orthorhombic SnGeSi₂O₈ in Cmm2 by GW (G₀W₀@PBE) → calculated bandgap energy 4.70 eV
rhombohedral CdNiSe₂ in R3m, biaxial ε∥ = +1.6%, (0001) plane by r²SCAN → calculated bandgap energy 0.00 eV
monoclinic Ge₃Hf₃N₈ in Pm by GGA-PBEsol → calculated bandgap energy 1.18 eV
tetragonal ordered Hf₀.₅Zr₀.₅O₂ in P4̄m2, under uniaxial strain of +1.6% in the [110] direction by GGA-PBEsol → calculated bandgap energy 4.06 eV
monoclinic SnSiGe₂O₈ in P2/m, applied [001]–[010] shear of +2.25% by HSE06@PBE → calculated bandgap energy 3.20 eV
hexagonal GaN in P6̄m2 by DFT-LDA (remark: doubtful: it relaxed to a cell whose proportions differ from the given one's by over 8%) → calculated bandgap energy 0.99 eV [observed: GaN (adamantine): band gap 3.4 eV (300 K)]
rhombohedral Li₂NbSbO₆ in R3, 77% unlike-species pairs, R3 ordering by HSE06@PBE → calculated bandgap energy 4.79 eV
SiGe7 in P3m1 by GGA-PBEsol (remark: doubtful: the gap is so narrow that the bands may be crossed or inverted) → calculated bandgap energy 0.02 eV
ScGa3N4 in P-6m2 by GGA-PBEsol → calculated bandgap energy 0.83 eV
hexagonal Ti₄InAlN₂ in P6̄m2, biaxial ε∥ = -1.2%, (112̄0) plane by DFT-LDA → calculated bandgap energy 0.00 eV
monoclinic LaBO₃, under uniaxial strain of -2% in the [001] direction by HSE → calculated bandgap energy 6.24 eV
Ni3Al4 in C2/m, +2.4% biaxial strain in the (100) plane, other dimensions held by GGA-PBEsol → calculated bandgap energy 0.00 eV
MgS in F-43m by GGA-PBE → calculated bandgap energy 3.38 eV
trigonal In₂GaPAs₂ in P3m1, under uniaxial strain of +3% in the [0001] direction, other dimensions fixed by HSEsol → calculated bandgap energy 0.37 eV
wurtzite BeTe in P63mc by GW (G₀W₀@PBE) → calculated bandgap energy 3.12 eV [observed: BeTe (zinc blende, F-43m): band gap 2.8 eV (300 K, indirect, optical reflection)]
tetragonal ordered Hf₀.₅Zr₀.₅Se₂ in P4̄m2 by GW (G₀W₀@LDA) → calculated bandgap energy 0.50 eV
rutile (TiO₂) by HSEsol → calculated bandgap energy 3.27 eV [observed: band gap 3.0 eV (rutile)]
hexagonal HfReSi in P6̄2m by revTPSS → calculated bandgap energy 0.00 eV
hexagonal Ge2Sb2Te5 in P-3m1 by HSEsol → calculated bandgap energy 0.59 eV [observed: optical gap 0.5 eV (hexagonal)]
hexagonal TiReS₄ in P6̄m2, at p = 6 GPa by MS2 → calculated bandgap energy 0.00 eV
hexagonal RuIr in P6̄m2, biaxial ε∥ = -1%, (101̄0) plane by SCAN → calculated bandgap energy 0.00 eV
orthorhombic MgZnSiO₄ in I2₁2₁2₁, under uniaxial strain of +1% in the [010] direction by GGA-PBE → calculated bandgap energy 3.55 eV
α-ZrSi in Pnma by LDA (VWN) → calculated bandgap energy 0.00 eV [observed: band gap 0 eV (B27, metallic, no gap)]
AlGaAs2 in P-4m2, +1.6% biaxial strain in the (001) plane by GW (G₀W₀@PBE) → calculated bandgap energy 1.58 eV
monoclinic Sc₆GaN₇ in C2/m by HSE → calculated bandgap energy 1.27 eV
tetragonal TlAlF₄ in P4/mmm, under uniaxial strain of -1.5% in the [001] direction by DFT-LDA → calculated bandgap energy 3.95 eV
CsNiAs2Te7 in C2 by vdW-DF-C09 → calculated bandgap energy 0.00 eV
monoclinic In₂YAlN₄ in Pm by PBE0@PBE → calculated bandgap energy 2.50 eV
cubic perovskite CsCaBr₃ in Pm3̄m by PBEsol0 → calculated bandgap energy 6.13 eV
hexagonal Na₂Te in P6₃/mmc by GW (G₀W₀@PBE) → calculated bandgap energy 2.05 eV
GaInN2 in P-4m2, at 1.5 GPa by HSE → calculated bandgap energy 1.41 eV [observed: In0.5Ga0.5N (alloy, wurtzite, P63mc): band gap 1.75 eV (film, 295 K, optical absorption)]
cubic Ba₂OsInO₆ in Fm3̄m by r²SCAN (remark: not the ground state) → calculated bandgap energy 1.03 eV